Simulation summary

Compound & Symmetry & Case & Method & Mean atomic volume [Å³ per atom] & observed \\
\hline
BiInPTl & Cc & - & MACE-MPA-0 (machine-learned potential) & 33.3 & - \\
Cd2MgSe3 & Imm2 & - & PET-OMat-S (machine-learned potential) & 28.9 & - \\
BRu & Immm & - & SOGGA & 10.0 & - \\
N$_{2}$W$_{3}$ & R-3m & - & SevenNet-0 (machine-learned potential) & 11.4 & - \\
NNb$_{2}$Ti & P4/nmm & - & PET-OMat-S (machine-learned potential) & 14.3 & - \\
CdCu$_{2}$SnTe$_{4}$ & I-42m & - & PET-MAD-S 1.6 (machine-learned potential) & 30.3 & - \\
LiNiScSn & F-43m & - & WC & 15.4 & - \\
O$_{6}$Pb$_{3}$Sn & R-3 & - & MACE-MPA-0 (machine-learned potential) & 15.1 & - \\
P$_{2}$W & Cmc2$_{1}$ & biaxially strained by -2% in the (100) plane & HSEsol+SOC & 13.9 & unstrained P2W (Cmc21): volume = 14.64 Å³/atom (diffraction) \\
wurtzite GaSb & P63mc & - & PET-OMat-S (machine-learned potential) & 30.0 & - \\
half-Heusler BiCuMg & F-43m & external pressure of 3 GPa & HSE03 & 20.8 & - \\
F$_{6}$NO$_{2}$V & Cmmm & external pressure of 4 GPa & optPBE-vdW & 11.3 & - \\